Simulation summary

[MACE-MPA-0 (machine-learned potential)] orthorhombic ZnSiN2, (001) biaxial strain, ε = +0.5%: volume = 10.7 Å³ per atom
[r²SCAN+SOC] WSi [P4/nmm], +1% uniaxial strain along [100]: volume = 14.0 Å³ per atom
[DFT-HSE06] Nb2 O8 Pb1 Sr1 [C2/m]: volume = 17.3 Å³ per atom
[DFT-PBEsol] Ag1 Cd1 [P4/nmm]: volume = 18.4 Å³ per atom; vs experiment: Ag1 Cd1 (Pm-3m): volume 18.46 Å³/atom (diffraction)
[HISS] Cs2 I4 S1 [I4/mmm]: volume = 51.9 Å³ per atom
[SOGGA] Hf2ZrS6 [Cm], +2% uniaxial strain along [100]: volume = 21.5 Å³ per atom
[vdW-DF2] CdZn3Se3Te [R3m]: volume = 29.2 Å³ per atom
[DFT-PBEsol] O8 Sn3 V1 [Immm]: volume = 11.6 Å³ per atom